At the HSE06 level, ZrV2SiC4 [P3m1] (on the lattice of ZrMo2SiC4) shows a calculated Eg of 0.00 eV. At the HSE06+D3(BJ) level, GeH3BCl5PSi [P21/m] (at 1 GPa) shows a calculated Eg of 3.77 eV. According to r²SCAN, Ba2CoB2O6 [R-3m] (+3.6% biaxial strain in the (0001) plane, other dimensions held) (remark: doubtful: the average over energy may be far from the value at the Fermi level itself, and can even change the other way) has a DOS within ~0.4 eV of EF of 0.251 states/eV per atom. At the HSE06 level, RbAlSe2O8 [P-3m1] (remark: doubtful) shows a hole effective mass (harmonic mean over directions) of 1.978 m0. According to TM, InAu2SnBi [C2/m] has a DOS within ~0.2 eV of EF of 0.407 states/eV per atom. At the r²SCAN level, Tl2GeI4 [I4/mmm] shows a cell volume per atom of 41.8 Å3/atom. According to optB86b-vdW, FeRh2Ga3 [P4/mmm] (on the lattice of FeRh2Al3) has a DOS within ~0.2 eV of EF of 0.416 states/eV per atom. As measured, SiO2 (P42/mnm) has an optical gap of 8.75 eV (single crystal, 290 K, optical absorption threshold). At the HSE06 level, SiO2 [I41/amd] shows a calculated Eg^dir of 9.252 eV and an energy relative to the Pa-3 phase of -345.6 meV atom⁻¹. At the r²SCAN level, MoRuCo [P63/mmc] (+0.75% uniaxial strain along [1-100]) shows a cell volume per atom of 13.1 Å3/atom. At the PBEsol level, Y6WS12 [R-3] (-0.8% biaxial strain in the (0001) plane) shows a cell volume per atom of 22.1 Å3/atom. At the SevenNet-0 (machine-learned potential) level, Cr3N2 [R-3c] shows a polycrystalline shear modulus in the Voigt-Reuss-Hill approximation of 61.58 GPa, a modulus of elasticity (Hill average) of 170.2 GPa, an elastic stiffness coefficient c11 of 317.2 GPa, an elastic stiffness coefficient c12 of 203.6 GPa, an elastic stiffness coefficient c13 of 201.6 GPa and an elastic stiffness coefficient c33 of 313.6 GPa. According to HSE06, ScW5 [C2/m] has a calculated Eg of 0.00 eV. At the mTASK level, Ag3CuS2 [I41/a] (-1.6% biaxial strain in the (001) plane) (remark: doubtful: the result may have an error that comes from the set-up or the analysis) shows a CBM effective mass of 0.54 m0. At the r²SCAN level, K2TaNbO6 [Fm-3m] shows a cell volume per atom of 12.7 Å3/atom. According to LDA, InBiSb2S3Te3 [Pm] (remark: doubtful: the gap is so narrow that the bands may be inverted) has a CBM effective mass of 0.17 m0. At the HSEsol level, CrB3 [R-3m] shows a calculated Eg of 0.00 eV. According to PBEsol, K2NiH4 [I4/mmm] has a cell volume per atom of 12.5 Å3/atom. At the PBEsol level, Zr4PbSiN2 [P2/m] shows a calculated Eg of 0.00 eV. According to PBEsol, AgScS2 [P3m1] has a Debye characteristic temperature from elastic data of 271.6 K. According to PET-OMAD-S (machine-learned potential), Sr2AgBi [Fm-3m] has a lowest zone-centre optic mode frequency (negative when imaginary) of 53.76 cm⁻¹. At the HSE06 level, BeCd6Te7 [R3] shows a CBM effective mass of 0.11 m0. According to HSE06+D3, SiSe2 [P-3m1] (+0.75% biaxial strain in the (0001) plane) has a CBM effective mass of 0.32 m0. According to DSH, C7H4NiO2S7 [C2/c] (at 1 GPa) has a calculated Eg^dir of 1.071 eV. According to RPA@r2SCAN, LaN2 [Fm-3m] has a formation energy from the elements of 0.44 eV per atom.